Calculated properties

[HSE] Cs2Y2OF6 [Immm]: theoretical band gap = 5.8 eV
[r2SCAN+rVV10] W3TeS5 [P321]: theoretical band gap = 0.9 eV
[r²SCAN] Rh3Sc4Sn [R-3m]: theoretical band gap = 0.0 eV
[HSE06+D3] Cu3O4V [I-42m]: theoretical band gap = 1.8 eV [lab value: optical gap = 1.17 eV (roughly, at an unstated temperature, by diffuse reflectance, on a powder)]
[r²SCAN] NbO5V [Pnma]: theoretical band gap = 2.3 eV
[HSE] AlB2O6Sc [C2/c]: theoretical band gap = 6.4 eV
[r2SCAN+rVV10] Cd6STe5 [P3m1]: theoretical band gap = 0.8 eV
[HSE] α-NaFeO2-type HfN2Sr: theoretical band gap = 1.2 eV
[r²SCAN] Co3FeSi2Ti2 [Pn-3m]: theoretical band gap = 0.0 eV
[HSE] O4PtSr2 [Pbam]: theoretical band gap = 2.5 eV
[HSE] B3C3Sc [R-3c]: theoretical band gap = 0.0 eV
[GW (G₀W₀@r2SCAN)] Ga2O7SrY2 [I4/mmm], start: r²SCAN: theoretical band gap = 3.7 eV
[HSEsol] B8Ba23HgO24Sb8 [P3m1]: theoretical band gap = 0.6 eV
[HSE] Ca12HgPb3Sn4As6Se10 [P-3m1]: theoretical band gap = 0.0 eV
[r²SCAN] NiO8Rh3 [Fmmm]: theoretical band gap = 0.0 eV
[HSE] O8W2Zr [P-1]: theoretical band gap = 3.0 eV [lab value: O8W2Zr (P213): band gap = 4.0 eV (powder)]
[r²SCAN] As2EuNi2 [P4/nmm]: theoretical band gap = 0.0 eV
[HSE] CaCdF6Tl2 [P4/mmm]: theoretical band gap = 4.1 eV
[r²SCAN] Al3Cu4Te7 [Cmc21]: theoretical band gap = 0.0 eV
[r²SCAN] AlB2Fe2 [P2/m]: theoretical band gap = 0.0 eV [lab value: AlB2Fe2 (Cmmm): band gap = 0 eV (metallic, no gap)]
[r²SCAN] Ga-III: theoretical band gap = 0.0 eV [lab value: Ga (Cmce): band gap = 0 eV (a metal, no gap)]
[HSE] sanbornite (BaO5Si2): theoretical band gap = 6.7 eV
[r²SCAN] Fe9GaGe2 [P4/mmm]: theoretical band gap = 0.0 eV
[HSE] C13O4Si15 [I-4m2]: theoretical band gap = 2.6 eV
[r²SCAN] BaV2O5(SeO3) [Pnma]: theoretical band gap = 2.1 eV [lab value: band gap = 2.13 eV (powder, UV-vis diffuse reflectance)]
[HSE06+D3] Sn3WS5 [Pc]: theoretical band gap = 0.9 eV
[r²SCAN] Ir2ZnZr [Fm-3m]: theoretical band gap = 0.0 eV
[r²SCAN] MgZnGa4Te8 [P-4]: theoretical band gap = 1.6 eV
[G0W0 with spin-orbit coupling] Li4O4Zr [Cmcm]: theoretical band gap = 7.1 eV
[HSE] Ga2GeSe [I-42d]: theoretical band gap = 1.2 eV
[r²SCAN] CdGe2O5 [C2/c]: theoretical band gap = 2.4 eV
[r²SCAN] CuNbO3 [R3c]: theoretical band gap = 0.8 eV [lab value: CuNbO3 (phase not stated): band gap = 2.0 eV (approximate)]